α-PbO (space group P4/nmm), -1% biaxial strain in the (001) plane by rev-vdW-DF2 → volume per atom 20.4 Å³ per atom; vs experiment: unstrained PbO (P4/nmm): volume = 19.65 Å³/atom (30 K, diffraction)
GaAlB₂N₄ (space group Cm), +2.4% biaxial strain in the (001) plane by PBEsol → volume per atom 8.6 Å³ per atom
PbTi₂SnS₆ (space group P4/mmm) by PET-OMAD-S (machine-learned potential) → volume per atom 20.7 Å³ per atom
Ba₂FeNbO₆ (space group P4/mmm), at 7.5 GPa by r²SCAN → volume per atom 12.9 Å³ per atom